Computed values

DFT (PBEsol) gives ScNbO4 (Pnc2) (remark: without LO-TO splitting) a highest phonon wavenumber at q = 0 (without LO–TO splitting) of 829 cm^-1.
r2SCAN meta-GGA predicts that CaCo₂O₆ (P-31m) (remark: without LO-TO splitting) has a highest phonon wavenumber at q = 0 (without LO–TO splitting) of 685 cm^-1.
MACE-MPA-0 (machine-learned potential) gives NiPt₅Fe₂ (I4/mmm) (biaxially strained by -2.4% in the (001) plane) (remark: without LO-TO splitting) a highest phonon wavenumber at q = 0 (without LO–TO splitting) of 237 cm^-1.
DFT (PBEsol) predicts that NiAlGe (F-43m) (at p = 4 GPa) (remark: without LO-TO splitting) has a highest phonon wavenumber at q = 0 (without LO–TO splitting) of 310 cm^-1.
HSE06+D3 gives BSeCl (Amm2) (+1% uniaxial strain parallel to [010]) (remark: without LO-TO splitting) a highest phonon wavenumber at q = 0 (without LO–TO splitting) of 1014 cm^-1.
DFT-LDA predicts that ordered Mg₀.₅Zn₀.₅Te (I-42d) (biaxially strained by +1% in the (110) plane) (remark: without LO-TO splitting) has a highest phonon wavenumber at q = 0 (without LO–TO splitting) of 273 cm^-1.
r2SCAN meta-GGA predicts that SnS₂ (Fd-3m) (remark: without LO-TO splitting) has a highest phonon wavenumber at q = 0 (without LO–TO splitting) of 322 cm^-1. In the lab, SnS2 (P-3m1) shows a highest zone-centre phonon of 339 cm⁻¹ (single crystal, room-temperature far-infrared reflectivity).
r2SCAN meta-GGA predicts that IrAg₂Cu₃ (P2/m) (remark: without LO-TO splitting) has a highest phonon wavenumber at q = 0 (without LO–TO splitting) of 231 cm^-1.
HSE06 hybrid DFT gives Zr₃In (P6₃/mmc) (remark: without LO-TO splitting) a highest phonon wavenumber at q = 0 (without LO–TO splitting) of 208 cm^-1.
PET-OMat-S (machine-learned potential) predicts that TiTa₂W₃N₆ (P3m1) (remark: without LO-TO splitting) has a highest phonon wavenumber at q = 0 (without LO–TO splitting) of 620 cm^-1.
PET-OMat-S (machine-learned potential) predicts that Heusler MnCo₂Sn ((001)-plane biaxial strain: +3%, cell clamped out of plane) (remark: without LO-TO splitting) has a highest phonon wavenumber at q = 0 (without LO–TO splitting) of 214 cm^-1.
r2SCAN meta-GGA predicts that NbGeAs (I4mm) (remark: without LO-TO splitting) has a highest phonon wavenumber at q = 0 (without LO–TO splitting) of 224 cm^-1.
DFT (PBEsol) predicts that CrCuTe₄ (P2/m) (remark: without LO-TO splitting) has a highest phonon wavenumber at q = 0 (without LO–TO splitting) of 249 cm^-1.
DFT (PBEsol) predicts that LiSrSb (P6₃/mmc) (remark: without LO-TO splitting) has a highest phonon wavenumber at q = 0 (without LO–TO splitting) of 372 cm^-1.
rVV10 gives HgAlSI (P3m1) (remark: without LO-TO splitting) a highest phonon wavenumber at q = 0 (without LO–TO splitting) of 427 cm^-1.
r2SCAN meta-GGA gives In₂SnBi₂ (C2/m) ((100)-plane biaxial strain: +1%, cell clamped out of plane) (remark: without LO-TO splitting) a highest phonon wavenumber at q = 0 (without LO–TO splitting) of 108 cm^-1.
DFT (PBEsol) gives LiLu₂AuO₂Te₂ (P-4m2) (remark: without LO-TO splitting) a highest phonon wavenumber at q = 0 (without LO–TO splitting) of 493 cm^-1.
r2SCAN meta-GGA gives InNbO₄ (Pnc2) (biaxially strained by +1.2% in the (001) plane) (remark: without LO-TO splitting) a highest phonon wavenumber at q = 0 (without LO–TO splitting) of 826 cm^-1. When unstrained InNbO4 (P2/c) is measured, the highest zone-centre phonon is 817 cm⁻¹ (powder, Raman spectroscopy).
HSE06+D3 predicts that SiSSe (C2/m) (at 4 GPa) (remark: without LO-TO splitting) has a highest phonon wavenumber at q = 0 (without LO–TO splitting) of 603 cm^-1.
r2SCAN meta-GGA predicts that AuInPd (R-3m) (remark: without LO-TO splitting) has a highest phonon wavenumber at q = 0 (without LO–TO splitting) of 172 cm^-1.
HSE06 hybrid DFT predicts that MnZnSn₂O₆ (R3) (remark: without LO-TO splitting) has a highest phonon wavenumber at q = 0 (without LO–TO splitting) of 638 cm^-1.
HSE06 hybrid DFT predicts that HfTa₂WO₁₀ (P4mm) (+3.6% shear deformation between [110] and [001]) (remark: without LO-TO splitting) has a highest phonon wavenumber at q = 0 (without LO–TO splitting) of 1049 cm^-1.
r2SCAN+D3(BJ) predicts that HfSnS₂Te₂ (P3m1) (+1% uniaxial strain parallel to [11-20]) (remark: without LO-TO splitting) has a highest phonon wavenumber at q = 0 (without LO–TO splitting) of 298 cm^-1.
PET-MAD-S 1.6 (machine-learned potential) gives Rb2ZrBr5I (I4mm) (remark: without LO-TO splitting) a highest phonon wavenumber at q = 0 (without LO–TO splitting) of 227 cm^-1.
MACE-MPA-0 (machine-learned potential) predicts that D022 MoNi₃ (remark: without LO-TO splitting) has a highest phonon wavenumber at q = 0 (without LO–TO splitting) of 237 cm^-1.
HSE06 hybrid DFT predicts that Pd₂AuIn₃ (P-3m1) (remark: without LO-TO splitting) has a highest phonon wavenumber at q = 0 (without LO–TO splitting) of 140 cm^-1.
PET-MAD-S 1.6 (machine-learned potential) predicts that CsTaAs₂ (I-42d) (remark: doubtful: it relaxed to a cell whose proportions differ from the given one's by over 8%; without LO-TO splitting) has a highest phonon wavenumber at q = 0 (without LO–TO splitting) of 334 cm^-1.
r2SCAN meta-GGA predicts that InGa₄As₂P₃ (R3m) (remark: without LO-TO splitting) has a highest phonon wavenumber at q = 0 (without LO–TO splitting) of 378 cm^-1.
DFT (PBEsol) gives KCa₂InCl₆ (R3) (remark: without LO-TO splitting) a highest phonon wavenumber at q = 0 (without LO–TO splitting) of 252 cm^-1.
HSE06 hybrid DFT predicts that CrAu₄ (I4/m) (remark: not the ground state; without LO-TO splitting) has a highest phonon wavenumber at q = 0 (without LO–TO splitting) of 176 cm^-1.
PET-OMat-S (machine-learned potential) gives Hf2ZrAl3 (Cmmm) (remark: without LO-TO splitting) a highest phonon wavenumber at q = 0 (without LO–TO splitting) of 297 cm^-1.
r2SCAN meta-GGA predicts that Sr2OPo (P4/nmm) (+3% shear strain between [001] and [110]) (remark: without LO-TO splitting) has a highest phonon wavenumber at q = 0 (without LO–TO splitting) of 383 cm^-1.